With rVV10, we obtain for ZrSe2Cl2 [C2/m] a volume of 25.2 Å^3/atom.

With DFT (PBEsol), we obtain for CoGa2Se4 [I-42m] (+1.5% biaxial strain in the (001) plane) a volume of 23.1 Å^3/atom.

Experiment gives BaSe3 (P-421m) at ambient pressure a volume of 28.15 Å³/atom (diffraction). Calculations on barium triselenide [P-42_1m] (at 0.5 GPa) with PET-MAD-S 1.6 (machine-learned potential) yield a volume of 28.4 Å^3/atom.

When AgI (P6mm) is measured, the volume is 34.45 Å³/atom (diffraction). With r²SCAN+D3(BJ), we obtain for silver iodide [Cmme] (remark: doubtful: it relaxed to a cell whose proportions differ from the given one's by over 8%) a volume of 34.9 Å^3/atom.